monoclinic S<sub>10</sub>Sc<sub>3</sub>Ta<sub>2</sub> in No. 12 by r²SCAN+D4 -> formation energy -1.56 eV per atom
monoclinic Cu<sub>2</sub>NiO<sub>4</sub> in No. 15 by r²SCAN+U -> ρ<sub>calc</sub> 6.11 g/cm3, energy above the lowest-energy combination of other phases 75 meV per atom
hexagonal Co<sub>2</sub>Sc in No. 194, spin polarization neglected by r2SCAN -> formation energy -0.12 eV per atom; vs lab value: Co2Sc (Fd-3m): formation enthalpy = -97.5 kJ/mol, or -0.337 eV per atom (give or take 0.022, by direct synthesis calorimetry)
monoclinic Mg<sub>13</sub>Ni<sub>4</sub>O<sub>18</sub>V in No. 12 by r²SCAN+U -> net magnetization 0.00 μ_B/atom
CaCeTiN3 in C2/c, neutral N vacancy by r2SCAN -> M<sub>tot</sub>(with vacancy) − M<sub>tot</sub>(pristine) 1 Bohr magnetons
orthorhombic BeCd<sub>2</sub>HgO<sub>4</sub> in No. 31 by r2SCAN -> net magnetization 0.00 μ_B/atom
tetragonal BaF<sub>6</sub>Pb<sub>2</sub> in No. 139 by r²SCAN+U -> formation energy -3.11 eV per atom
monoclinic BrMnS<sub>2</sub>Sb in No. 12, (312) surface by r²SCAN+U+rVV10 -> surface formation energy 0.43 J/m²
orthorhombic CdSSe in No. 29 by r2SCAN -> volume per atom 23.0 Å3/atom
tetragonal CaS<sub>4</sub>Tb<sub>2</sub> in No. 122 by r2SCAN -> modulus of elasticity in shear 40 GPa, Young's modulus E 102 GPa
orthorhombic Ca<sub>9</sub>O<sub>12</sub>Y<sub>2</sub> in No. 63 by HSE06 -> theoretical E<sub>g</sub> 5.22 eV
rhombohedral Mn<sub>15</sub>S<sub>16</sub>Sr in No. 166 by HSE06 -> largest atomic magnetic moment 4.45 Bohr magnetons, saturation magnetic polarisation J<sub>s</sub> 0.10 T, energy change from FM to the most stable non-FM ordering -61 meV per magnetic atom
tetragonal Ag<sub>2</sub>BaSiTe<sub>4</sub> in No. 121 by r2SCAN -> net magnetization 0.00 μ_B/atom
orthorhombic Ba<sub>2</sub>O<sub>4</sub>Pb in No. 64, (100) surface by r2SCAN -> surface formation energy 0.76 J/m²
ScTiN2 in R-3m, no spin by r2SCAN -> volume per atom 10.3 Å3/atom
monoclinic Hf<sub>2</sub>O<sub>9</sub>RbY<sub>3</sub> in No. 4 by r²SCAN+rVV10 -> bulk modulus B 133 GPa
tetragonal AlGaK<sub>2</sub>Te<sub>4</sub> in No. 121 by r²SCAN+rVV10 -> volume per atom 31.8 Å3/atom
Mg2Nb3N5 in C2/m by r2SCAN -> bulk modulus B 259 GPa
trigonal Ga<sub>2</sub>O<sub>3</sub> in No. 147, (0001) surface by r²SCAN+rVV10 -> surface formation energy 0.12 J/m²
Hg10GeTcTe4S8 in P1 by HSE06 -> theoretical E<sub>g</sub> 0.69 eV
NH4Cd2F5 in P21/m by r²SCAN+rVV10 -> bulk modulus B 72 GPa
tetragonal InTe in I4/mcm by r²SCAN+rVV10 -> volume per atom 32.0 Å3/atom; vs lab value: InTe (Fm-3m): volume = 29.22 Å³/atom (diffraction)
Hf3V11C12 in R-3 by r2SCAN -> bulk modulus B 233 GPa
CoNiSi2 in R3, (10-14) surface, no spin by r2SCAN -> surface formation energy 1.53 J/m²